DFT results

Y2Ta3NbGe4 (#21) by SOGGA (remark: doubtful: it includes the strain energy of another functional's geometry) => ΔE_f -0.62 eV/atom
Cd5SeS2Te2 (Cm) by r²SCAN => ΔE_f -0.67 eV/atom
Cs2ZnSnTe3Se (#8) by PET-OMat-S (machine-learned potential) => ΔE_f -0.70 eV/atom
LaYSbBi (#160) by LDA (remark: doubtful: it includes the strain energy of another functional's geometry) => ΔE_f -1.12 eV/atom
HfTiMo2W2O18 (#107) by HSE06 (remark: doubtful) => ΔE_f -1.89 eV/atom
Fe2AgS3 (Cmce) by r²SCAN => ΔE_f -0.19 eV/atom
RhCu2In (I-4m2) by r²SCAN+SOC (remark: doubtful: it includes the strain energy of another functional's geometry) => ΔE_f -0.15 eV/atom
Cd4HgS4Te (Imm2) by HSE06 => ΔE_f -0.62 eV/atom
InGaAs2 (#26) by PBEsol => ΔE_f -0.23 eV/atom
Ga5AlN3Sb3 (#8) by r²SCAN+D3(BJ)+SOC (remark: doubtful: it includes the strain energy of another functional's geometry) => ΔE_f -0.16 eV/atom
Pd2AuAgSn4 (#164) by r²SCAN => ΔE_f -0.27 eV/atom
Hf5NbRu4 (#123) by r²SCAN => ΔE_f -0.67 eV/atom
K2Pb2AsSb (#156) by HSE06 => ΔE_f -0.37 eV/atom
K2NaSbO4 (I-4) by HSE06 (remark: doubtful: it includes the strain energy of another functional's geometry) => ΔE_f -1.60 eV/atom
Sr2ZnPBi (#36) by vdW-DF3-opt1 => ΔE_f -0.86 eV/atom
CaLaAgTe3 (P21/m) by MACE-MPA-0+D3(BJ) (machine-learned potential) => ΔE_f -1.25 eV/atom
Sr4PSbCl2 (P2/m) by PET-MAD-S 1.6 (machine-learned potential) => ΔE_f -1.88 eV/atom
PtTaNbTe6 (#8) by PET-OMat-S (machine-learned potential) (remark: doubtful: it includes the strain energy of another functional's geometry) => ΔE_f -0.36 eV/atom
Fe5S4 (#87) by MACE-MPA-0 (machine-learned potential) => ΔE_f -0.28 eV/atom
La2Sb (Pnma) by HSE06 (remark: doubtful: it includes the strain energy of another functional's geometry) => ΔE_f -0.99 eV/atom; vs experiment: La2Sb (I4/mmm): formation enthalpy = -293.8 kJ/mol (300 K, direct-reaction isoperibol calorimetry)
ZrNiBi (Cmcm) by r²SCAN+rVV10 => ΔE_f -0.42 eV/atom
Hf2Te3 (#11) by PET-OMAD-S (machine-learned potential) => ΔE_f -0.81 eV/atom
HfFeNi4 (#160) by PBEsol => ΔE_f -0.28 eV/atom
IrPt2S6 (#12) by MS1 (remark: doubtful: it includes the strain energy of another functional's geometry) => ΔE_f -0.27 eV/atom